Task: estimate the hybrid DFT (HSE06) result for lithium praseodymium tungstate in P1̄ (remark: 4f levels left out).
Answer: calculated least direct gap 5.14 eV

Task: estimate the r2SCAN+D4 result for orthorhombic LuAP.
Answer: bulk modulus 225 GPa

Q: What does r2SCAN, against HSE06's band edges give for the Ti(V) defect in alpha-zinc pyrovanadate in C2/c?
A: The defect's donor level, below the conduction-band bottom is 3.00 eV, the defect's acceptor level, above the valence-band top is 1.23 eV and the defect's deepest level, from the nearer band edge is 1.23 eV.

Task: estimate the DFT (r2SCAN) result for the Y-Co-Al compound Y₂Co₃Al₉ in Cmcm.
Answer: energy of formation -0.53 eV per atom

Q: What does DFT (r2SCAN) give for Hg3SeS2 in C2?
A: The bulk modulus is 16 GPa.

Q: What does DFT (r2SCAN) give for the cadmium indium oxide Cd₂In₂O₅ in R3m?
A: The volume is 14.7 Å³ per atom.

Q: What does DFT (r2SCAN) give for the (011) surface plane of hafnium copper nitride Hf₃CuN in Cmcm?
A: The surface energy is 2.16 J/m².

Q: What does r2SCAN with spin-orbit coupling give for sulvanite-type copper vanadium telluride in P4̄3m (temperature: 300, doping: 20)?
A: The conductivity mass with 10²⁰ electrons per cm³ at 300 K is 2.53 mₑ, the peak power factor with electrons at 300 K for 10 fs is 26.5 μW/(cm K²), the peak power factor with electrons at 300 K for 10 fs along the best axis is 26.5 μW/(cm K²), the conductivity mass with 10²⁰ holes per cm³ at 300 K is 0.57 mₑ, the peak power factor with holes at 300 K for 10 fs is 6.5 μW/(cm K²) and the peak power factor with holes at 300 K for 10 fs along the best axis is 6.5 μW/(cm K²).

Task: estimate the r2SCAN+rVV10 result for the (100) surface plane of silver indium gallium telluride Ag₂InGaTe₄ in I4̄ (remark: perhaps lowered by a distortion).
Answer: surface energy 0.61 J/m²

Task: estimate the the study of a defect (r2SCAN, against HSE06's band edges) result for the Znᵢ defect in aluminum tin oxide Al₂SnO₄ in Ama2.
Answer: defect's formation energy in mid-gap, under the growth that favours it 2.53 eV and interstitial's formation energy in mid-gap, from its element 1.60 eV

Q: What does r2SCAN+rVV10 give for BiSc4Te3 in P-6m2?
A: The volume is 25.9 Å³ per atom.

Task: estimate the DFT (r2SCAN) result for the (111) surface plane of chromium aluminum boride Cr₃Al₂B₂ in Cmmm (NM calculation).
Answer: work function 4.45 eV

Task: estimate the hybrid DFT (HSE06) result for the mercury zinc telluride HgZn₂Te₃ in Cmc2₁.
Answer: calculated band gap 1.47 eV

Q: What does r2SCAN+rVV10 give for the zirconium bismuth telluride Zr₃BiTe in P4/nmm?
A: The mean surface energy of the equilibrium shape is 0.48 J/m², the share of the equilibrium shape on its main form of face is 67 %, the flatness of the equilibrium shape is 4.54, the elongation of the equilibrium shape is 1, the sphericity of the equilibrium shape is 0.64 and the formation energy of a 5 nm particle is -0.411 eV per atom.

Task: estimate the DFT (r2SCAN) result for Heusler Co₂FeSn(311) in Fm3̄m.
Answer: surface energy 1.86 J/m²

Task: estimate the the study of a defect (r2SCAN+rVV10, against HSE06's band edges) result for the Cuᵢ defect in Ag₂HgSiSe₃S in Cm.
Answer: defect's formation energy in mid-gap, under the growth that favours it 0.58 eV and interstitial's formation energy in mid-gap, from its element 0.42 eV

Task: estimate the DFT (r2SCAN) result for the (011̄8) surface plane of Y-Zn-In compound Y₄Zn₃In in R3̄m.
Answer: surface energy 1.14 J/m²

Task: estimate the DFT (r2SCAN) result for a dilute P solute in ZrTa5C6 in C2/m.
Answer: heat of solution of P on C's site 1.38 eV, heat of solution of P on C's site at saturation 2.64 eV and change of volume by one atom of P on C's site 10.4 Å³

Q: What does DFT-PBEsol give for B2 NiAl in Pm-3m?
A: The energy of formation is -0.67 eV per atom.
Measurements on NiAl (Pm-3m) find a formation enthalpy of -0.623 eV per atom (give or take 0.041, by oxide melt solution calorimetry).

Q: What does r2SCAN+rVV10 give for the thallium magnesium tin selenide Tl₂MgSnSe₄ in I4̄2m?
A: The net moment is 0.00 μB per atom.

Task: estimate the r2SCAN+rVV10 result for MgHgCd2S4 in I-42m.
Answer: calculated band gap 1.60 eV

Task: estimate the r2SCAN+rVV10 result for Cu₂CdGeTe₃Se in Cm.
Answer: energy of formation -0.24 eV per atom

Task: estimate the the study of adsorption in HSE06+D4 (starting from r2SCAN's structures) result for the (201) surface plane of hafnium nitride Hf₄N₅ in C2/m.
Answer: adsorption energy of H by HSE06+D4 -0.404 eV

Task: estimate the DFT (r2SCAN) result for the Ti-Co-Zn compound Ti₅Co₂Zn₄ in I4/mmm.
Answer: mean surface energy of the equilibrium shape 1.78 J/m² and elongation of the equilibrium shape 1